First-principles data

Al3In5 in Amm2, #38 was studied in r²SCAN, where its average volume per atom equals 22.8 Å3/atom.
Within DD-RSH-CAM, GdOCl in P4/nmm is found to have a largest local spin magnetic moment μ_spin of 6.947 μ_B.
Ba2SeH2 in P-3m1, #164 (external pressure of 8 GPa) was studied in r²SCAN, where its lattice constant a equals 4.306 Å, its lattice constant c equals 7.169 Å, its density equals 5.131 g/cm3 and its nearest-neighbor distance averaged over all atoms equals 2.675 Å.
Within PBEsol, MgAg2SbS4 in I-42m, #121 is found to have an average volume per atom of 23.8 Å3/atom.
Within r²SCAN, GaSiIO6 in P312, #149 (remark: without LO-TO splitting) is found to have a highest phonon wavenumber at q = 0 (without LO–TO splitting) of 711 cm-1.
Within r2SCAN+SOC, CrNi2PtN in P4/mmm is found to have a computed band gap Eg of 0.00 eV.
Within LDA, Na2MgHgF6 in R3, #146 (-0.5% [1-100] uniaxial strain) is found to have a computed smallest direct gap of 3.219 eV.
Ca4NSbTe in Cmcm, #63 was studied in r²SCAN, where its directional harmonic mean hole mass ⟨1/mh*⟩⁻¹ equals 0.311 m_0.
Within PET-MAD-S 1.6 (machine-learned potential), Ti4AlSiN2 in P-6m2, #187 is found to have an average volume per atom of 12.8 Å3/atom.
Within SevenNet-l3i5 (machine-learned potential), wurtzite zinc monoxide in P63mc, #186 is found to have an average volume per atom of 12.4 Å3/atom. In the lab, ZnO (P63mc) shows a volume of 11.90 Å³/atom (293 K, diffraction).
Ta5Pd2 in I4/mmm, #139 (+1.6% biaxial strain parallel to (001)) was studied in OFR2, where its average volume per atom equals 17.1 Å3/atom.
Within HSE06, In5As4P in Imm2, #44 is found to have an average volume per atom of 27.9 Å3/atom.
ScPd2Ga in P4/mmm, #123 was studied in PBEsol, where its softest optical mode frequency at q = 0 (negative if unstable) equals 96.99 cm-1.
LiCuInAlTe2S2 in P1, #1 was studied in revPBE0, where its average volume per atom equals 25.4 Å3/atom.
cubic spinel Zn2GeO4 in Fd-3m was studied in r²SCAN (remark: without LO-TO splitting), where its highest phonon wavenumber at q = 0 (without LO–TO splitting) equals 753 cm-1. As measured, Zn2GeO4 (R-3) has a highest zone-centre phonon of 802 cm⁻¹ (micro-Raman).
Cs2KAuF6 in Fm-3m, #225 (in the unit cell of Cs2KCuF6) was studied in PBEsol (remark: doubtful: a missing or small moment may come from starting with too little spin, or none), where its D(E) averaged from about 0.2 eV below to about 0.2 eV above EF equals 0.982 states/eV per atom.
CuZn2GaS4 in I-4, #82 was studied in PBEsol, where its formation energy from the elements equals -0.72 eV/atom.
La2Pd2Si in Immm was studied in rev-vdW-DF2 (remark: doubtful: it includes the strain energy of another functional's geometry), where its formation energy from the elements equals -0.84 eV/atom.
Be3HgTe4 in P-43m, #215 (+1.5% biaxial strain parallel to (110)) was studied in r²SCAN, where its softest optical mode frequency at q = 0 (negative if unstable) equals 51.65 cm-1.
Within r2SCAN+SOC, Ba8Sb3P in Amm2, #38 is found to have a formation energy from the elements of -1.04 eV/atom.
In2Al2AsBi3 in P-4m2, #115 (in the unit cell of In2Al2AsSb3) was studied in r²SCAN, where its computed band gap Eg equals 0.00 eV.
Ba2AgAuSb2 in Pc, #7 (+1% uniaxial deformation along [100], cell otherwise fixed) was studied in r²SCAN, where its total energy per atom referenced to zero strain equals 0.692 meV/atom and its uniaxial stress σ (positive in tension) equals 0.690 GPa.
lithium metaniobate in P4mm, #99 was studied in vdW-DF3-opt1, where its average volume per atom equals 12.4 Å3/atom. Measurements on LiNbO3 (R3c) find a volume of 10.62 Å³/atom (293 K, diffraction).
Within rMS-RPBEl, TaV2Mo5 in I4/mmm, #139 (in the unit cell of TaNb2Mo5) is found to have a D(E) averaged from about 0.2 eV below to about 0.2 eV above EF of 0.579 states/eV per atom.